Simulation summary

Formula	Symmetry	Case	Functional	Remark	Result	measured
cubic ordered Mg0.5Cd0.5Ga2O4	F-43m, no. 216	+2% [110] uniaxial strain, lateral dimensions fixed	DFT-PBEsol	-	mean electron mass 0.23 m_e	-
monoclinic Au-Pd-In-Sn compound Au2PdInSn4	P2/m, no. 10	under biaxial strain of +1.5% in the (001) plane, other dimensions fixed	SevenNet-l3i5 (machine-learned potential)	-	energy relative to the unstrained cell 4.097 meV/atom; mean in-plane stress, positive in tension 1.708 GPa	-
tetragonal HfS2 (hafnium disulphide)	P42/nmc, no. 137	-	DFT-PBE	without LO-TO splitting	top optical phonon 375 cm-1	HfS2 (P-3m1): highest zone-centre phonon = 338 cm⁻¹ (Raman at room temperature)
ZrVC2	R-3m	-	DFT-PBE	-	energy of formation -0.61 eV/atom	-
rhombohedral ordered Mg0.5Zn0.5O	R3m, no. 160	at 0.5 gigapascals	DFT-PBEsol	-	lattice constant a 3.230 Å; lattice constant c 15.69 Å; density 4.275 g/cm³; mean distance to the nearest neighbour 1.967 Å; mean distance from the O site to its 4 nearest neighbours 1.973 Å	-
L12 Co3Pt	-	at 20 gigapascals	DFT (LDA)	-	net moment 1.19 μB/atom	-
4H-germanium	-	initial symmetry P63/mmc	DFT-PBE	-	shear modulus (Hill average) 42.24 GPa; Young's modulus (Hill average) 102.7 GPa; elastic constant C11 119.1 GPa; elastic constant C12 28.98 GPa; elastic constant C13 28.43 GPa; elastic constant C33 133.2 GPa	Ge (Fd-3m): shear modulus = 54.8 GPa, Young's modulus = 131.7 GPa (298 K)
B3 titanium monocarbide	-	-	RPBE	-	theoretical smallest direct gap 0.522 eV	-
orthorhombic titanium tungsten niobium silicide TiW2NbSi4	Pmm2, no. 25	ε_[010] = +2%, uniaxial	DFT-r2SCAN	-	longest distance from W to its first shell of neighbours 3.091 Å; mean transverse strain -0.758 %	-
tetragonal Ca2LaCP	P4mm, no. 99	-	DFT-r2SCAN	doubtful: the gap is so narrow that the bands may be crossed or inverted	theoretical band gap 0.04 eV	-
monoclinic ordered Mg0.5Zn0.5Te	Cm, no. 8	-	DFT (LDA)	-	theoretical smallest direct gap 1.517 eV	-
rocksalt scandium mononitride	-	+3.38% shear deformation between [110] and [001]	DFT-PBE	-	density of states within about 0.2 eV of the Fermi level 0.025 states/eV per atom	-
CuC2N2S2	-	sheet	PW91	-	work function 5.55 eV	-
monoclinic SnPtS2Se2	C2/m, no. 12	-	PBE+D3(BJ)	-	density 6.982 g/cm³; mean distance to the nearest neighbour 2.470 Å; lattice constant a 12.24 Å; lattice constant b 3.732 Å; lattice constant c 6.417 Å; β of the conventional cell 119.6 °	-
hexagonal HfSiC2	P63mc, no. 186	(10-10) plane strained biaxially by +1.5%	SevenNet-0 (machine-learned potential)	-	energy relative to the unstrained cell 5.163 meV/atom; mean in-plane stress, positive in tension 4.292 GPa	-
ZrNbC2	Pmmn	-	DFT-PBEsol	-	volume 11.8 Å³/atom	-